Computed values

Q: What does PBE+U+D3(BJ)-ATM give for BaSc2ZrO6 (R32)?
A: The computed band gap is 3.11 eV.

Q: What does SevenNet-0 (machine-learned potential) give for Co2Pd (Immm) (remark: doubtful: it relaxed to a cell whose proportions differ from the given one's by over 8%)?
A: The V/N is 12.8 Å³/atom.

Task: estimate the PET-OMat-S (machine-learned potential) result for AuInSn2 (P-3m1).
Answer: V/N 28.5 Å³/atom

Task: estimate the PW91 result for a 2D form of IrRuCl6 (+2% uniaxial strain along the shortest lattice vector).
Answer: WF 5.73 eV

Task: estimate the LDA result for KPbIClBr (Pmmm).
Answer: directionally averaged hole effective mass (harmonic mean) 0.095 m0, Hill-averaged shear modulus GH 8.09 GPa and polycrystalline Young's modulus (Hill) 22.18 GPa

Measurements on SnO2 (rutile, P42/mnm) find a highest zone-centre phonon of 776 cm⁻¹ (single crystal, B2g, Raman).
Q: What does rigid-ion Morse (force field) give for SnO2 (P6222) (remark: without LO-TO splitting)?
A: The maximum zone-center phonon frequency (no LO-TO splitting) is 902 1/cm.

Q: What does r2SCAN+rVV10 give for NaAuC2N2 (R-3) (at 5 GPa) (remark: doubtful)?
A: The directionally averaged hole effective mass (harmonic mean) is 0.160 m0.

Q: What does PBE give for ordered Si0.5Ge0.25Sn0.25 (P3m1) (biaxial ε∥ = +2%, (0001) plane)?
A: The strain energy Es is 8.732 meV per atom and the average in-plane stress (tensile positive) is 2.789 GPa.

Experimentally, AlP (F-43m) has a = 5.463 Å and a density of 2.4 g/cm³ (cubic, 300 K).
Task: estimate the LDA result for zinc blende AlP.
Answer: unit-cell parameter a 5.443 Å, crystallographic density Dx 2.387 g/cc and mean nearest-neighbor separation 2.357 Å

Task: estimate the LAK result for HfVCSi (R3m).
Answer: total magnetic moment per atom 0.21 μ_B/atom

Q: What does vdW-DF-cx give for GeSiO4 (C2/m)?
A: The computed smallest direct gap is 2.781 eV.

Q: What does PBE give for TiSiO4 (Cmmm) (-1.5% strain applied along the [100] axis)?
A: The V/N is 9.3 Å³/atom.

Task: estimate the PBEsol result for ordered Ge0.5Si0.5P (Cm).
Answer: near-Fermi-level density of states (DOS, window half-width ≈ 0.2 eV) 0.194 states/eV per atom and mean Fermi velocity ⟨vF⟩ 13.11 10⁵ m/s

Task: estimate the PBE result for Cs2Sn4Cl5Br5 (Cm).
Answer: unit-cell parameter a 12.07 Å, lattice constant b 15.78 Å, length of lattice vector c 8.514 Å, crystallographic density Dx 3.804 g/cc, mean nearest-neighbor separation 2.830 Å and cell angle beta (conventional cell) 134.8 °

Task: estimate the r2SCAN result for MgZnHfSnO6 (R3) (+1.2% strain applied along the [0001] axis).
Answer: strain energy Es 1.011 meV per atom and longitudinal stress in uniaxial tension (+) or compression (−) 2.602 GPa

Task: estimate the r2SCAN result for Ba2ZrTiO6 (P4/mmm) (ε_biax = +2% in the (001) plane, all other strains zero).
Answer: computed smallest direct gap 2.622 eV

Q: What does SevenNet-0 (machine-learned potential) give for InAuO (P4/mmm) (remark: doubtful: it relaxed to a cell whose proportions differ from the given one's by over 8%)?
A: The elastic modulus C11 is 112.8 GPa, the elastic modulus C12 is 119.2 GPa, the elastic modulus C13 is 58.26 GPa, the elastic modulus C33 is 141.2 GPa and the elastic modulus C44 is 5.83 GPa.

Q: What does GFN1-xTB (tight binding) give for ordered GaAs0.75Sb0.25 (Amm2)?
A: The Hill-averaged shear modulus GH is 26.30 GPa, the polycrystalline Young's modulus (Hill) is 68.21 GPa, the VRH Poisson's ratio is 0.297, the empirically estimated Vickers hardness is 3.972 GPa, the aggregate compressional wave velocity VP is 4.213 km s⁻¹ and the polycrystalline shear wave velocity is 2.266 km s⁻¹.

Q: What does PET-OMat-S (machine-learned potential) give for Ta2WMoC4 (Amm2) (remark: without LO-TO splitting)?
A: The maximum zone-center phonon frequency (no LO-TO splitting) is 659 1/cm.

Task: estimate the vdW-DF-cx result for Mg4ZnO5 (R-3m).
Answer: directionally averaged hole effective mass (harmonic mean) 1.171 m0

Q: What does PBE give for HfTi2N3 (C2/m) (C2/m order)?
A: The near-Fermi-level density of states (DOS, window half-width ≈ 0.4 eV) is 0.418 states/eV per atom and the E − E(Immm ordering) is 0.494 meV per atom.

Task: estimate the PBE+SOC result for ordered Sn0.25Ge0.75 (Cm).
Answer: near-Fermi-level density of states (DOS, window half-width ≈ 0.4 eV) 0.099 states/eV per atom

Q: What does PW91 give for MgZnSe2 (R3m)?
A: The directionally averaged hole effective mass (harmonic mean) is 0.324 m0.

Task: estimate the LDA result for ordered Mg0.75Zn0.25S (P3m1).
Answer: heat of formation -1.35 eV per atom